Computed values

We ran DFT-PBEsol on rock salt MgS (Fm-3m, no. 225) and found that its shear modulus (Hill average) is 54.97 GPa, its Young's modulus (Hill average) is 133.7 GPa, its elastic constant C11 is 153.2 GPa, its elastic constant C12 is 40.97 GPa and its elastic constant C44 is 54.23 GPa.
When the Mo-Ag compound Mo3Ag (Pm-3m, no. 221) is calculated with PET-OMat-S (machine-learned potential), the shear modulus (Hill average) is 82.81 GPa, the Young's modulus (Hill average) is 218.8 GPa, the elastic constant C11 is 250.7 GPa, the elastic constant C12 is 179.9 GPa, the elastic constant C44 is 144.5 GPa and the Poisson's ratio (Hill average) is 0.321.
When the lead niobium oxide PbNb2O6 (P-31m, no. 162) is calculated with PET-OMAD-S (machine-learned potential), the shear modulus (Hill average) is 38.59 GPa, the Young's modulus (Hill average) is 101.8 GPa, the elastic constant C11 is 211.9 GPa, the elastic constant C12 is 116.4 GPa, the elastic constant C13 is 54.22 GPa and the elastic constant C33 is 88.45 GPa. Measurements on PbNb2O6 (phase not stated) find a Young's modulus of 40 GPa (ceramic).
We ran DFT-PBEsol on zinc blende BAs (under 8 GPa) and found that its shear modulus (Hill average) is 138.6 GPa, its Young's modulus (Hill average) is 327.8 GPa, its elastic constant C11 is 315.4 GPa, its elastic constant C12 is 100.4 GPa and its elastic constant C44 is 164.2 GPa. When BAs (F-43m) at ambient pressure is measured, the C11 is 291 GPa (single crystal, 295 K, picosecond interferometry), the C12 is 76 GPa (single crystal, 295 K, picosecond interferometry) and the C44 is 173 GPa (single crystal, 295 K, picosecond interferometry). When BAs (cubic, F-43m) at ambient pressure is measured, the Young's modulus is 388 GPa (single crystal). When BAs (zincblende, F-43m) at ambient pressure is measured, the shear modulus is 128 GPa (single crystal, averaged).
When ordered ScSe0.25S0.75 (Pm-3m, no. 221) is calculated with PET-OMAD-S (machine-learned potential), the shear modulus (Hill average) is 53.96 GPa, the Young's modulus (Hill average) is 138.0 GPa, the highest zone-centre vibration of the computed cell is 313.5 cm⁻¹, the energy of mixing from ScS and ScSe in the Fm-3m structure is 20.85 meV/atom, the Poisson's ratio (Hill average) is 0.279 and the longitudinal speed of sound in a polycrystal is 6.501 km/s.
When MgGeO2 (R-3m, no. 166) is calculated with PET-OMAD-S (machine-learned potential), the shear modulus (Hill average) is 108.0 GPa, the Young's modulus (Hill average) is 256.2 GPa, the elastic constant C11 is 264.4 GPa, the elastic constant C12 is 69.21 GPa, the elastic constant C13 is 50.88 GPa and the elastic constant C33 is 358.5 GPa.
When ordered In0.5Ga0.5N (R3m, no. 160) (uniaxially strained by +3% along [0001]) is calculated with DFT-PBEsol, the shear modulus (Hill average) is 70.81 GPa, the Young's modulus (Hill average) is 182.2 GPa, the elastic constant C11 is 254.8 GPa, the elastic constant C12 is 94.25 GPa, the elastic constant C13 is 69.57 GPa and the elastic constant C33 is 306.4 GPa.
We ran PET-OMAD-S (machine-learned potential) on Mg3ZnSe4 (P-43m) and found that its shear modulus (Hill average) is 15.50 GPa, its Young's modulus (Hill average) is 42.09 GPa, its highest zone-centre vibration of the computed cell is 297.0 cm⁻¹, its energy of mixing from ZnSe and MgSe in the F-43m structure is 10.87 meV/atom, its Poisson's ratio (Hill average) is 0.358 and its longitudinal speed of sound in a polycrystal is 4.326 km/s.
We ran DFT-PBEsol on SnPbSSe (R3m, no. 160) and found that its shear modulus (Hill average) is 32.11 GPa, its Young's modulus (Hill average) is 81.12 GPa, its elastic constant C11 is 97.75 GPa, its elastic constant C12 is 29.33 GPa, its elastic constant C13 is 44.41 GPa and its elastic constant C33 is 82.30 GPa.
We ran PET-OMAD-S (machine-learned potential) on wurtzite HgS (P6_3mc, no. 186) and found that its shear modulus (Hill average) is 13.30 GPa, its Young's modulus (Hill average) is 37.07 GPa, its elastic constant C11 is 76.43 GPa, its elastic constant C12 is 53.05 GPa, its elastic constant C13 is 43.33 GPa and its elastic constant C33 is 92.42 GPa.
We ran PET-OMAD-S (machine-learned potential) on Al3NAs2 (I-4m2) and found that its shear modulus (Hill average) is 46.48 GPa, its Young's modulus (Hill average) is 119.2 GPa, its elastic constant C11 is 169.0 GPa, its elastic constant C12 is 49.11 GPa, its elastic constant C13 is 71.77 GPa and its elastic constant C33 is 109.0 GPa.
We ran PET-OMAD-S (machine-learned potential) on the gallium aluminum phosphide Ga2AlP3 (I-4m2, no. 119) and found that its shear modulus (Hill average) is 43.90 GPa, its Young's modulus (Hill average) is 111.3 GPa, its elastic constant C11 is 147.7 GPa, its elastic constant C12 is 31.74 GPa, its elastic constant C13 is 60.07 GPa and its elastic constant C33 is 119.5 GPa.
When the vanadium molybdenum nitride VMoN2 (Imm2, no. 44) is calculated with PET-OMat-S (machine-learned potential), the shear modulus (Hill average) is 208.3 GPa, the Young's modulus (Hill average) is 523.2 GPa, the Poisson's ratio (Hill average) is 0.256, the longitudinal speed of sound in a polycrystal is 9.069 km/s, the transverse speed of sound in a polycrystal is 5.194 km/s and the elastic Debye temperature is 813.9 K.
We ran DFT-PBEsol on galena (PbS) and found that its shear modulus (Hill average) is 33.17 GPa, its Young's modulus (Hill average) is 84.11 GPa, its elastic constant C11 is 149.3 GPa, its elastic constant C12 is 15.90 GPa and its elastic constant C44 is 19.94 GPa. In the lab, it shows a shear modulus of 31.9 GPa (galena, 298 K, Voigt-Reuss-Hill average), a Young's modulus of 70.4 GPa (ultrasonic pulse echo), a C11 of 126.1 GPa (rock salt, 300 K), a C12 of 29.8 GPa (300 K) and a C44 of 25 GPa (single crystal).
We ran DFT-PBEsol on tetragonal KHF2 (under 4 GPa) and found that its shear modulus (Hill average) is 19.33 GPa, its Young's modulus (Hill average) is 51.33 GPa, its elastic constant C11 is 77.44 GPa, its elastic constant C12 is 44.27 GPa and its elastic constant C13 is 34.95 GPa.
We ran PET-OMAD-S (machine-learned potential) on Ta7W (Im-3m) and found that its shear modulus (Hill average) is 24.75 GPa, its Young's modulus (Hill average) is 71.11 GPa, its elastic constant C11 is 211.5 GPa, its elastic constant C12 is 174.8 GPa, its elastic constant C44 is 30.27 GPa and its highest zone-centre vibration of the computed cell is 177.6 cm⁻¹.
When the Ti-Ta-Cu compound TiTaCu2 (Fm-3m, no. 225) is calculated with EAM (force field), the shear modulus (Hill average) is 35.61 GPa, the Young's modulus (Hill average) is 98.49 GPa, the elastic constant C11 is 148.1 GPa, the elastic constant C12 is 136.4 GPa, the elastic constant C44 is 92.63 GPa and the Poisson's ratio (Hill average) is 0.383.
When B2 RuSi is calculated with DFT-PBEsol, the shear modulus (Hill average) is 119.3 GPa, the Young's modulus (Hill average) is 313.4 GPa, the elastic constant C11 is 540.3 GPa, the elastic constant C12 is 149.0 GPa, the elastic constant C44 is 84.71 GPa and the Poisson's ratio (Hill average) is 0.313.
We ran rev-vdW-DF2 on ordered GeS0.5Te0.5 (R3m, no. 160) ((0001) plane strained biaxially by +1%) and found that its shear modulus (Hill average) is 14.79 GPa, its Young's modulus (Hill average) is 39.31 GPa, its elastic constant C11 is 94.65 GPa, its elastic constant C12 is 26.28 GPa and its elastic constant C13 is 22.74 GPa.
We ran DFT-PBEsol on zinc-blende GaAs (F-43m) (+4.5% biaxial strain in the (001) plane) and found that its shear modulus (Hill average) is 39.26 GPa, its Young's modulus (Hill average) is 95.39 GPa, its energy relative to the unstrained cell is 27.82 meV/atom, its Poisson's ratio (Hill average) is 0.215, its longitudinal speed of sound in a polycrystal is 4.621 km/s and its transverse speed of sound in a polycrystal is 2.784 km/s. Experiment gives unstrained GaAs (F-43m) a shear modulus of 46.6 GPa, a Young's modulus of 118 GPa, a Poisson's ratio of 0.24, a longitudinal speed of sound of 5.24 km/s and a transverse speed of sound of 3.35 km/s (single crystal, 300 K, piezoelectrically active shear mode).
We ran PET-OMAD-S (machine-learned potential) on m-NbLaO4 and found that its shear modulus (Hill average) is 34.94 GPa, its Young's modulus (Hill average) is 95.32 GPa, its Poisson's ratio (Hill average) is 0.364, its longitudinal speed of sound in a polycrystal is 5.280 km/s, its transverse speed of sound in a polycrystal is 2.441 km/s and its elastic Debye temperature is 340.0 K.
When HgF2 (Fm-3m) is calculated with optB88-vdW, the shear modulus (Hill average) is 12.06 GPa, the Young's modulus (Hill average) is 34.64 GPa, the elastic constant C11 is 136.1 GPa, the elastic constant C12 is 66.63 GPa and the elastic constant C44 is 4.81 GPa.
We ran PET-OMAD-S (machine-learned potential) on half-Heusler LiCdAs (F-43m) and found that its shear modulus (Hill average) is 28.17 GPa, its Young's modulus (Hill average) is 70.71 GPa, its elastic constant C11 is 79.09 GPa, its elastic constant C12 is 32.71 GPa, its elastic constant C44 is 32.08 GPa and its highest zone-centre vibration of the computed cell is 295.4 cm⁻¹.
When InB3P4 (P-43m, no. 215) is calculated with DFT-PBEsol, the shear modulus (Hill average) is 77.76 GPa, the Young's modulus (Hill average) is 193.2 GPa, the highest zone-centre vibration of the computed cell is 651.6 cm⁻¹, the energy of mixing from InP and BP in the F-43m structure is 414.8 meV/atom, the Poisson's ratio (Hill average) is 0.242 and the Vickers hardness (empirical estimate) is 11.74 GPa.
We ran DFT-PBEsol on the tantalum phosphide TaP (I4_1md, no. 109) and found that its shear modulus (Hill average) is 125.3 GPa, its Young's modulus (Hill average) is 315.9 GPa, its elastic constant C11 is 375.3 GPa, its elastic constant C12 is 181.0 GPa, its elastic constant C13 is 144.6 GPa and its elastic constant C33 is 307.3 GPa.
When the strontium magnesium antimonide SrMg2Sb2 (C2/m, no. 12) is calculated with DFT-PBEsol, the shear modulus (Hill average) is 26.97 GPa, the Young's modulus (Hill average) is 66.31 GPa, the highest zone-centre vibration of the computed cell is 273.1 cm⁻¹, the Poisson's ratio (Hill average) is 0.229, the longitudinal speed of sound in a polycrystal is 4.252 km/s and the transverse speed of sound in a polycrystal is 2.520 km/s.
When hcp Y (under 4 GPa) is calculated with PET-OMAD-S (machine-learned potential), the shear modulus (Hill average) is 22.30 GPa, the Young's modulus (Hill average) is 57.75 GPa, the elastic constant C11 is 74.34 GPa, the elastic constant C12 is 29.37 GPa, the elastic constant C13 is 33.85 GPa and the elastic constant C33 is 80.15 GPa. Experiment gives Y (P63/mmc) at ambient pressure a Young's modulus of 63.5 GPa (CRC handbook value) and a C13 of 21 GPa. Experiment gives Y (hcp, P63/mmc) at ambient pressure a shear modulus of 25.8 GPa, a C11 of 77.9 GPa (single crystal, 300 K), a C12 of 28.5 GPa (single crystal, 350 K) and a C33 of 76.9 GPa (single crystal, 300 K).
When Na2Te (Fm-3m) (-3% uniaxial strain along [001]) is calculated with DFT-PBEsol, the shear modulus (Hill average) is 11.41 GPa, the Young's modulus (Hill average) is 29.05 GPa, the energy relative to the unstrained cell is 2.417 meV/atom, the uniaxial stress, positive in tension is -0.802 GPa and the Poisson's ratio (Hill average) is 0.273.
We ran DFT-PBEsol on rock salt CaTe (Fm-3m, no. 225) and found that its shear modulus (Hill average) is 25.63 GPa, its Young's modulus (Hill average) is 63.54 GPa, its elastic constant C11 is 94.61 GPa, its elastic constant C12 is 13.74 GPa and its elastic constant C44 is 18.72 GPa.
When ZnTe (F-43m) is calculated with DFT-PBEsol, the shear modulus (Hill average) is 24.14 GPa, the Young's modulus (Hill average) is 62.60 GPa, the elastic constant C11 is 72.26 GPa, the elastic constant C12 is 40.87 GPa, the elastic constant C44 is 32.21 GPa and the Poisson's ratio (Hill average) is 0.297. Experimentally, ZnTe (F-43m) has a shear modulus of 23.5 GPa, a Young's modulus of 61.1 GPa, a C11 of 71.3 GPa (300 K), a C12 of 40.9 GPa (cubic), a C44 of 31.2 GPa (cubic) and a Poisson's ratio of 0.3.
We ran DFT-PBEsol on tetragonal GeO2 and found that its shear modulus (Hill average) is 133.4 GPa, its Young's modulus (Hill average) is 335.5 GPa, its elastic constant C11 is 295.9 GPa, its elastic constant C12 is 172.1 GPa and its elastic constant C13 is 166.9 GPa. When it is measured, the shear modulus is 150.9 GPa (rutile, 293 K, Hill average of single-crystal elastic constants, ultrasonic pulse), the Young's modulus is 378 GPa (tetragonal), the C11 is 337.2 GPa (rutile structure, 298 K), the C12 is 188.2 GPa (rutile structure, 298 K) and the C13 is 187.4 GPa (single crystal, ultrasonics).
We ran DFT-PBE on the potassium silver chloride K3AgCl4 (Pm-3m, no. 221) and found that its shear modulus (Hill average) is 9.89 GPa, its Young's modulus (Hill average) is 25.60 GPa, its highest zone-centre vibration of the computed cell is 177.8 cm⁻¹, its Poisson's ratio (Hill average) is 0.294, its longitudinal speed of sound in a polycrystal is 3.606 km/s and its transverse speed of sound in a polycrystal is 1.948 km/s.